Computed values

Calculations on tantalum in Im$\bar{3}$m with LAK yield a volume of 19.0 Å³/atom. In experiments on it, the volume is 18.06 Å³/atom (diffraction).
Calculations on In$_5$NP$_2$As$_2$ in R3m (-2.4% isotropic strain within the (0001) plane) with r2SCAN+SOC yield a volume of 23.8 Å³/atom.
With PBEsol, we obtain for SrAgP in P6$_3$/mmc a volume of 22.5 Å³/atom. Measurements on it find a volume of 23.09 Å³/atom (diffraction).
Calculations on Mg$_3$Cu$_3$Ge in R$\bar{3}$m with r2SCAN yield a volume of 16.4 Å³/atom.